Q: What does HSE06+D3 give for CO2-III (Cmce)?
A: The theoretical lowest direct band-gap energy E_dir is 8.760 eV and the hole effective mass mh* harmonically averaged over directions is 2.993 m0.

Task: estimate the r²SCAN result for Cs2CoSeSF (Cm) (+1% uniaxial strain along [11-20]).
Answer: theoretical lowest direct band-gap energy E_dir 1.236 eV

Q: What does r²SCAN give for CuAgAs2N4 (I-4)?
A: The theoretical lowest direct band-gap energy E_dir is 0.318 eV.

Task: estimate the r²SCAN result for Na2PbSiSe4 (I-42m).
Answer: theoretical lowest direct band-gap energy E_dir 2.492 eV

Q: What does HSE give for InScBrI3 (P1)?
A: The theoretical lowest direct band-gap energy E_dir is 2.992 eV.

Q: What does PBE0 give for 2H-InAs (+1% [0001] uniaxial strain)?
A: The theoretical lowest direct band-gap energy E_dir is 1.030 eV, the strain energy Es is 0.334 meV per atom and the uniaxial stress σ (positive in tension) is 1.054 GPa.
Measurements on InAs (wurtzite, P63mc) find a band gap of 0.48 eV (nanostructure, 10 K, polarized photocurrent spectroscopy).

Task: estimate the GW (G0W0 from HSE06) result for Rb3K2AuSb2 (R-3m).
Answer: theoretical lowest direct band-gap energy E_dir 2.221 eV

Task: estimate the HSE result for Rb2InH5 (P4/mmm) (cell parameters taken from K2InH5).
Answer: theoretical lowest direct band-gap energy E_dir 2.665 eV